Computed values

Calculations on AlB3N4 [P-4m2] with GFN1-xTB (tight binding) yield a volume of 7.2 Å³/atom. As measured, TiC (Fm-3m) has a volume of 10.13 Å³/atom (diffraction). With MS2, we obtain for rock-salt TiC [Fm-3m] a volume of 10.1 Å³/atom. When KF (Fm-3m) is measured, the volume is 19.11 Å³/atom (diffraction). With DFT (LDA), we obtain for rock-salt KF a volume of 17.3 Å³/atom. With DFT-PBEsol, we obtain for Sc2AgRh [P4/mmm] a volume of 17.7 Å³/atom.